Calculated properties

Calculations on ordered AgCl0.75Br0.25 (No. 221) with r2SCAN+D3(BJ)-ATM yield an average ε_∞ of 4.742, a directionally averaged long-wavelength refractive index of 2.178 and a signed birefringence (n_ε − n_ω) of 0.000.
Calculations on In2Si2O7 (C2/m) (-0.8% uniaxial strain along [010]) with DFT-PBEsol (remark: without LO-TO splitting) yield a highest phonon wavenumber at q = 0 (without LO–TO splitting) of 1120 cm^-1. In experiments on unstrained In2Si2O7 (C2/m), the highest zone-centre phonon is 1175 cm⁻¹ (infrared spectroscopy).
With DFT-HSE06, we obtain for Pb2AlTaO6 (Fm-3m) (at 1.5 GPa) a calculated smallest valence-to-conduction band gap at the same k-point of 3.772 eV.
Calculations on SrMn2Sb2 (No. 164) with DFT-PBEsol (remark: not the ground state) yield a volume of 24.8 Å3/atom.